Simulation summary

NiPt in P-6m2, hexagonal, uniaxial strain ε = +3.6% along [0001] by PET-OMat-S (machine-learned potential) -> volume 13.8 Å³/atom
Sr2ZrRuO6 in I4/m, tetragonal, uniaxial strain ε = +2.4% along [001] by PBEsol -> volume 12.9 Å³/atom
YScAlN3 in P3m1, trigonal by PBE -> volume 11.6 Å³/atom
Sr2HfPbO6 in P4/mmm, tetragonal by SevenNet-0 (machine-learned potential) -> volume 14.9 Å³/atom
NiSi in Pmmn, orthorhombic, uniaxial strain ε = -1.5% along [100] by r2SCAN -> volume 11.3 Å³/atom [measured: unstrained NiSi (Pnma): volume = 12.15 Å³/atom (diffraction)]
RbKLu2S4 in C2/m, monoclinic by PBE -> volume 25.9 Å³/atom
normal spinel Mg2SnO4 in Fd-3m, cubic, P = 10 GPa by PBEsol -> volume 10.6 Å³/atom
GeVCSn in R3m, rhombohedral by LDA -> volume 16.8 Å³/atom